Simulation summary

| compound | symmetry | system | measured | method | remark | top optical phonon [cm-1] |
|---|---|---|---|---|---|---|
| CsKO2Cl | Cm | - | - | r2SCAN meta-GGA | without LO-TO splitting | 1199 |
| TiAuAgLi2S4 | I222 | - | - | r2SCAN meta-GGA | without LO-TO splitting | 412 |
| SnGa2Si3O11 | P1 | - | - | SevenNet-l3i5+D3(BJ) (machine-learned potential) | without LO-TO splitting | 1077 |
| zinc-blende beryllium telluride | - | [110], [001] shear strain component = +0.75% | BeTe (F-43m): highest zone-centre phonon = 461 cm⁻¹ (film, Raman scattering) | GFN1-xTB (tight binding) | without LO-TO splitting | 631 |
| bixbyite indium oxide | - | - | highest zone-centre phonon = 628 cm⁻¹ (cubic bixbyite, powder, 300 K, Raman scattering) | r2SCAN meta-GGA | without LO-TO splitting | 620 |
| WNbSeTe3 | P3m1 | - | - | rVV10 | without LO-TO splitting | 262 |
| BiPbO2F | P2_1/m | +1.5% strain applied along the [001] axis | - | DFT (PBEsol) | without LO-TO splitting | 467 |
| CuTi5 | Cmmm | at the lattice parameters of V5Cu | - | r2SCAN meta-GGA | without LO-TO splitting | 324 |
| Co2LuLaSi2 | Imma | +1.2% strain applied along the [100] axis | - | r2SCAN meta-GGA | without LO-TO splitting | 393 |
| CuRhIrSi | F-43m | - | - | PET-MAD-S 1.6 (machine-learned potential) | without LO-TO splitting | 256 |
| wurtzite InP | P63mc | - | InP (zincblende, F-43m): highest zone-centre phonon = 308.2 cm⁻¹ (4.2 K, quoted from earlier work) | DFT (PBEsol) | without LO-TO splitting | 326 |
| chromium diphosphide | P6_3/mmc | - | - | r2SCAN meta-GGA | without LO-TO splitting | 596 |
| Bi3GaIn2 | I-4m2 | - | - | r2SCAN meta-GGA | without LO-TO splitting | 177 |
| AgScSrSe3 | Cmcm | - | - | r2SCAN meta-GGA | without LO-TO splitting | 235 |
| Cu4TeSe5 | I4/m | - | - | SevenNet-l3i5 (machine-learned potential) | without LO-TO splitting | 145 |
| Si2SnGe | Cc | -1% strain applied along the [001] axis | - | HSE06 hybrid DFT | without LO-TO splitting | 499 |